With r²SCAN+D3(BJ), we obtain for monoclinic In2GaPAs2 (Cm, monoclinic) a V/N of 25.3 Å^3/atom.
Calculations on tetragonal Y4ZnSi3 (P4/mmm, tetragonal) with r²SCAN yield a V/N of 21.8 Å^3/atom.
With SevenNet-l3i5 (machine-learned potential), we obtain for tetragonal La2BiO2 (I4/mmm, tetragonal) ((001) biaxial strain, ε = +1.6%) (remark: without LO-TO splitting) a highest optical phonon frequency at Γ of 397 1/cm.
With LDA, we obtain for monoclinic RbVCl6 (C2/m, monoclinic) a calculated lowest direct bandgap of 0.583 eV.
With PET-OMat-S (machine-learned potential), we obtain for monoclinic CaPd3ZnAl (P2/m, monoclinic) a lowest zone-center optical phonon frequency (negative if imaginary) of 74.26 1/cm.
Calculations on tetragonal BSi2As (I-42d, tetragonal) with r²SCAN (remark: without LO-TO splitting) yield a highest optical phonon frequency at Γ of 755 1/cm.
With optB88-vdW, we obtain for TaNb2V2N5 (P3m1) a V/N of 10.1 Å^3/atom.
With GGA-PBEsol, we obtain for cubic Cu3N (Pm-3m, cubic) ((110) biaxial strain, ε = +2.4%) a lowest zone-center optical phonon frequency (negative if imaginary) of 80.17 1/cm.
With GGA-PBEsol, we obtain for TiNi3 (Pm-3m) (on the lattice of TiRh3) an electronic density of states near the Fermi level (within about 0.2 eV) of 0.835 states/eV per atom, a ⟨v_F⟩ of 1.316 10⁵ m/s and a maximum spin magnetic moment on a single atom of 0.000 μ_B.
With GGA-PBEsol, we obtain for cubic Mo6AlGe (Pm-3, cubic) (remark: doubtful) an alloy formation enthalpy from the Pm-3n parent compounds Mo3Ge and Mo3Al of -11.02 meV/atom.
Calculations on tetragonal In2GaAlP4 (I-42m, tetragonal) with GGA-PBEsol (remark: without LO-TO splitting) yield a highest optical phonon frequency at Γ of 403 1/cm.
Calculations on KAuO2 (C2/m) with GGA-PBEsol yield a direction-averaged hole mass m_h (harmonic mean) of 1.567 m_0, a polycrystalline shear modulus in the Voigt-Reuss-Hill approximation of 18.15 GPa, a Young's modulus (Voigt–Reuss–Hill average) of 48.78 GPa, a median energy of optical excitations of 5.859 eV and a Poisson's ratio from the Hill-averaged bulk and shear moduli of 0.344.
With r²SCAN, we obtain for tetragonal Mg2Y2CuAu3 (I4mm, tetragonal) a heat of formation of -0.60 eV/atom.
With rVV10, we obtain for trigonal TaO2 (P-3m1, trigonal) a V/N of 12.8 Å^3/atom. In the lab, TaO2 (I41/a) shows a volume of 11.31 Å³/atom (diffraction).
With vdW-DF-cx, we obtain for tetragonal SrLaCo2N2 (P-4m2, tetragonal) (remark: doubtful: it includes the strain energy of another functional's geometry) a heat of formation of -0.90 eV/atom.
With HSE, we obtain for KBeSb (P63/mmc) a calculated lowest direct bandgap of 1.684 eV.
Calculations on tetragonal Cu3In (I4/mmm, tetragonal) with GGA-PBEsol yield a V/N of 13.6 Å^3/atom.
Calculations on Sc3Al2GaN6 (P3m1) with GGA-PBEsol (remark: without LO-TO splitting) yield a highest optical phonon frequency at Γ of 768 1/cm.
Calculations on orthorhombic Al4GaN3O3 (Pmm2, orthorhombic) with HSE yield an effective mass of electrons of 0.36 m_0.
Calculations on YSc2In2N5 (I4/mmm) with optB86b-vdW (remark: doubtful: it includes the strain energy of another functional's geometry) yield a heat of formation of -1.15 eV/atom.
Calculations on monoclinic SrZrAs2O8 (C2/m, monoclinic) (at p = 8 GPa) with GGA-PBEsol yield a lowest zone-center optical phonon frequency (negative if imaginary) of -74.81 1/cm, a mean electronic dielectric constant ε_∞ of 3.660 and a directionally averaged long-wavelength refractive index of 1.913.
With r²SCAN, we obtain for trigonal SrMg2Bi2 (P-3m1, trigonal) a ρ of 5.751 g/cm^3, a mean nearest-neighbour distance of 3.038 Å, a lattice parameter a of 4.810 Å, a unit-cell edge length c of 7.987 Å and a mean bond length between the Bi site and its 4 nearest neighbours of 2.942 Å.
With GGA-PBEsol, we obtain for tetragonal MnBeZn2O4 (I-42m, tetragonal) (under uniaxial strain of -2.4% in the [110] direction) a lowest zone-center optical phonon frequency (negative if imaginary) of 129.2 1/cm.
With GGA-PBEsol, we obtain for tetragonal ScRuZn2 (I4/mmm, tetragonal) a B_0 of 140 GPa.
Calculations on trigonal BaCa2P2 (P-3m1, trigonal) with PBE0 yield a V/N of 30.8 Å^3/atom.
Calculations on hexagonal TiTa2AlC2 (P63/mmc, hexagonal) with GGA-PBEsol yield a 300 K lattice-scattering resistivity in the basal plane of 14.90 μΩ-cm, a phonon-limited electrical resistivity ρ_c at 300 K of 48.42 μΩ-cm, an electron-phonon coupling strength λ of 0.247 and an average distance an electron travels between collisions at 300 K of 10.58 nm.
With DD-RSH-CAM, we obtain for orthorhombic LaSeCl (Pmmn, orthorhombic) a calculated lowest direct bandgap of 3.962 eV.
With HSE06+D3, we obtain for trigonal TlBiCl6 (P312, trigonal) (at the lattice parameters of InBiCl6) a calculated E_gap of 2.99 eV.
With r²SCAN+SOC, we obtain for HfGe (Fm-3m) a V/N of 19.8 Å^3/atom.
With HSE06+BSE, we obtain for orthorhombic CN (Pnnm, orthorhombic) ((010) biaxial strain, ε = +2.4%) an index of refraction at 589 nm (excitons included) of 2.287. Measurements on CN (Pbca) find a refractive index of 1.462 (film, at 670 nm, 100 K, two-laser interferometry).
Calculations on cubic La2RuPd (Fm-3m, cubic) with GGA-PBEsol yield a V/N of 22.5 Å^3/atom.
With GGA-PBEsol, we obtain for tetragonal NaGaGeO4 (I-4, tetragonal) a heat of formation of -1.88 eV/atom.